DFT results

crystal; space group; case; experiment; functional; remark; magnetic moment [μB/atom]
FeCo2Ni; P4/mmm; -; -; PBE; -; 1.6
Ti2NbVO8; Pmmm; -0.5% biaxial strain in the (001) plane; -; PBE; -; 0.1
Mn2NiGaN; P4/mmm; under +3.6% shear between [001] and [100]; -; PBEsol; -; 0.7
Mn6AlGaC2; Fm-3m; -1.6% uniaxial strain parallel to [111]; -; PBE; -; 0.8
Mn2AlB2 MAB phase; Cmmm; -2.4% uniaxial strain parallel to [100]; -; PBE; -; 0.2
WReS3Se; P3m1; -; -; PBE; -; 0.1
TlMnO3; P63cm; -; -; PBE+U; -; 0.8
CuSnF6; R-3; -; -; WC; doubtful: a missing or small moment may come from starting with too little spin, or none; 0.0
W2CoAg; Pmmm; -; -; LAK; -; 0.4
CuZnO2; P-6m2; -; -; HSE03; doubtful; 0.1
Li2CrFeO4; I-4m2; -; -; PBEsol; -; 0.9
GdOBr; P4/nmm; -3% biaxial (001) strain at constant perpendicular cell length; -; LDA; -; 2.3
CdCoTe2; P-4m2; -; -; mBJ; -; 0.0
CoCl2; -; free-standing 2D crystal, +3.6% equibiaxial in-plane strain; -; HSE06; -; 1.0
CoCu; Cmmm; -; -; LDA; -; 0.7
ZrCo4Ga4Al4; I4/mmm; -; -; PBE; -; 0.0
CoIr; P-3m1; -; -; PBEsol; -; 0.8
MoFe2B4; Immm; -; -; PBE; -; 0.2
CdCrBO4; Ccc2; -; -; r2SCAN; -; 0.4
Fe2AlB2; Cmmm; -1% equibiaxial strain in (100); unstrained Fe2AlB2 (orthorhombic Fe2AlB2 type, Cmmm): saturation moment per atom 0.5 μB (powder, SQUID magnetometry); PBE; -; 0.5
LiV2O4; P2/m; -; -; PBE; -; 0.4
CdCuGeSiO6; R3; -; -; WC; -; 0.1
NiCrO4; Cmcm; uniaxial [100] strain of +1%, laterally clamped; -; PBE; -; 0.3
CaYVO4; Cmcm; -; -; PBE+U; -; 0.0